First-principles data

Ba₂PbTiO₆ (barium lead titanium oxide) (Cm), neutral Ba monovacancy, 30-atom cell
functional: RPBE
largest spin moment on one atom: 0.163 μB

ordered Sn₀.₅Si₀.₅O₂ (P2₁), N-on-O substitution (site 3 of 8), 1 in 16
functional: PBE+D3
largest spin moment on one atom: 0.853 μB

CaCr2O4 (Fd-3m)
functional: r²SCAN
largest spin moment on one atom: 2.909 μB
expt.: CaCr2O4 (Pnma): ordered moment = 2.88 μB (for Cr, 1.5 K, neutron powder diffraction)

GeSiO4 (Cc), neutral Ge vacancy (site 1 of 2), 24-atom cell
functional: PBE
remark: doubtful
largest spin moment on one atom: 0.569 μB

YInAlGaO6 (R3), Sn substituting for In, 1 in 4
functional: PBEsol
largest spin moment on one atom: 0.144 μB

B20 GeMn
functional: r²SCAN
largest spin moment on one atom: 2.731 μB
expt.: ordered moment = 1.81 μB (for Mn, in a model of a helix of constant moment, at 1.8 K, by neutron diffraction, on a powder)

MgTiO3, neutral Ti-on-Mg antisite in a sheet, 30-atom cell
functional: r²SCAN
remark: doubtful
largest spin moment on one atom: 0.539 μB

Co₂AlO₄ (cobalt aluminum oxide) (Fd-3m)
functional: HSE03
largest spin moment on one atom: 2.922 μB

MoS₃TeTi (P3m1)
functional: r2SCAN+rVV10
largest spin moment on one atom: 0.488 μB

Sr₂LaRuO₆ (strontium lanthanum ruthenium oxide) (R-3)
functional: PBEsol
largest spin moment on one atom: 1.969 μB

GdPtBi (F-43m)
functional: r²SCAN
largest spin moment on one atom: 7.040 μB
expt.: ordered moment = 7.6 μB (half-Heusler (MgAgAs type), for Gd, 0 K, neutron powder diffraction)

HfTi2VO8 (Cm)
functional: PBE
largest spin moment on one atom: 0.928 μB
energy of mixing from Ti3VO8 and Hf3VO8 in the Cm structure: 10.13 meV/atom

In17RuP12As6 (Cm)
functional: PBEsol
remark: doubtful
largest spin moment on one atom: 0.066 μB

CrN (I4/mmm)
functional: PBEsol
largest spin moment on one atom: 2.134 μB
expt.: CrN (phase not stated): ordered moment = 2.36 μB (for Cr, 4.2 K, low-temperature distorted phase, neutron diffraction)

B2 CoFe
functional: r²SCAN
largest spin moment on one atom: 3.082 μB
expt.: ordered moment = 2.9 μB (for Fe, ordered alloy, neutron diffraction and magnetometer)

K2NiF4-type MnO₄Sr₂
functional: PBE
largest spin moment on one atom: 2.326 μB
expt.: ordered moment = 2.42 μB (K2NiF4 type, for Mn, along c, neutron diffraction)

BrClNi (R3m)
functional: LDA
largest spin moment on one atom: 1.315 μB

Li₂CuO₂ (lithium copper oxide) (Immm), (010) face, 7.4 Å film
functional: PBE
remark: doubtful
largest spin moment on one atom: 0.560 μB

MnBi2Te4 (R-3m), sheet, 2 layers
functional: r2SCAN+D3(BJ)
largest spin moment on one atom: 4.379 μB

rhombohedral BiFeO₃ (R3c)
functional: PBE
largest spin moment on one atom: 3.522 μB
expt.: ordered moment = 4.11 μB (rhombohedrally distorted perovskite, single crystal, for Fe)

NiClI (R3m)
functional: r2SCAN+rVV10
largest spin moment on one atom: 1.450 μB

rutile O₂V(001) slab (P4₂/mnm), 4.3 Å film
functional: r²SCAN
largest spin moment on one atom: 0.733 μB

InFeO₃ (indium iron oxide) (R32)
functional: vdW-DF
largest spin moment on one atom: 3.812 μB

ilmenite CoO₃Ti
functional: LDA
largest spin moment on one atom: 2.486 μB
expt.: ordered moment = 3.08 μB (ilmenite, for Co, 1.5 K, neutron powder diffraction)